According to r2SCAN, TiV₂Cr [Fm3̄m] has a volume of 13 Å³/atom.
At the r2SCAN level, WN [Pnma] shows a volume of 10 Å³/atom. As measured, WN (P-6m2) has a volume of 10.23 Å³/atom (diffraction).
According to r2SCAN, Sc₃InAlN₅ [R3m] has a lattice constant a of 3.162 Å, a lattice constant c of 38.36 Å, a density of 5.199 g/cm³, a mean distance to the nearest neighbour of 2.210 Å, a shortest distance from Sc to its first shell of neighbours of 2.223 Å and a longest distance from Sc to its first shell of neighbours of 2.248 Å.
According to PET-MAD-S 1.6 (machine-learned potential), Zr₄N₃ [C2/m] has a shear modulus (Hill average) of 117.0 GPa, a Young's modulus (Hill average) of 289.8 GPa, a Poisson's ratio (Hill average) of 0.239, a longitudinal speed of sound in a polycrystal of 7.036 km/s, a transverse speed of sound in a polycrystal of 4.122 km/s and an elastic Debye temperature of 564.2 K.